Calculated properties

Formula	Symmetry	Case	measured	Functional	Remark	Calculated bandgap [eV]
orthorhombic LiAgF₃ (lithium silver fluoride)	Cmmm, No. 65	-	-	DFT-r2SCAN	-	0.30
tetragonal FeNiPt₆ intermetallic	P4/mmm, No. 123	-	-	DFT-r2SCAN	-	0.00
rhombohedral Al₂B₂BaO₇	R32, No. 155	-	optical gap = 6.19 eV	DFT-HSE06	-	6.39
orthorhombic FO₆SbTa₂	Imma, No. 74	start: HSE06	-	GW (G0W0@HSE06)	-	4.10
Ca2Ta2O7	Fd-3m	-	-	DFT-HSE06	-	3.79
HfCoGa	P-62m	-	-	DFT-r2SCAN	-	0.00
MnGa2Se4	I-4	-	band gap = 2.67 eV (defective chalcopyrite, single crystal, 0 K, temperature-dependent optical absorption)	DFT-HSE06	-	2.70
cubic GeI₃Rb	Pm-3m, No. 221	-	-	DFT-r2SCAN	-	0.52
YVO4	I41/amd	-	band gap = 3.8 eV	DFT-HSE06	-	4.49
tetragonal Ga₂SeSi	I-42d, No. 122	-	-	DFT-HSE06	-	1.78
chalcopyrite CuGaTe₂	-	-	band gap = 1.23 eV (chalcopyrite)	HSE06+D3	-	1.58
trigonal Cd₂MnI₆ (cadmium manganese iodide)	P-31m, No. 162	-	-	r²SCAN+U+rVV10	-	2.65
tetragonal RhPdP (rhodium palladium phosphide)	P4/nmm, No. 129	-	-	DFT-r2SCAN	-	0.00
hexagonal CaCuP (calcium copper phosphide)	P6₃/mmc, No. 194	-	CaCuP (hexagonal, planar Cu-P sheets, P63/mmc): band gap = 0.9 eV (film, optical transmission and reflection)	DFT-r2SCAN	-	0.00
monoclinic SrBiO₃ (strontium bismuth oxide)	P2₁/c, No. 14	-	-	HSEsol	-	1.40
rhombohedral GeInSe	R-3m, No. 166	-	-	HSE06 with spin-orbit coupling	-	0.75
orthorhombic GdNi₄Si (gadolinium nickel silicide)	Cmmm, No. 65	-	-	DFT-r2SCAN	-	0.00
tetragonal LiTm₃In₄ intermetallic	P4/mmm, No. 123	-	-	DFT-r2SCAN	4f levels left out	0.00
wurtzite LaN	P6₃mc, No. 186	-	-	r²SCAN+rVV10	-	1.40
monoclinic Mg₂NbN₃ (magnesium niobium nitride)	C2/c, No. 15	-	-	DFT-r2SCAN	-	1.36
tetragonal NaGaSe₂ (sodium gallium selenide)	I4/mcm, No. 140	-	-	DFT-HSE06	-	2.60
trigonal Ba₆BrH₂N₃	P-3m1, No. 164	-	-	DFT-HSE06	-	2.00
Cu3BS4	I-42m	-	-	DFT-HSE06	-	0.00
m-Li₂O₃Zr	-	-	smallest direct gap = 5.5 eV (powder, UV-vis diffuse reflectance)	G0W0 with spin-orbit coupling	-	6.39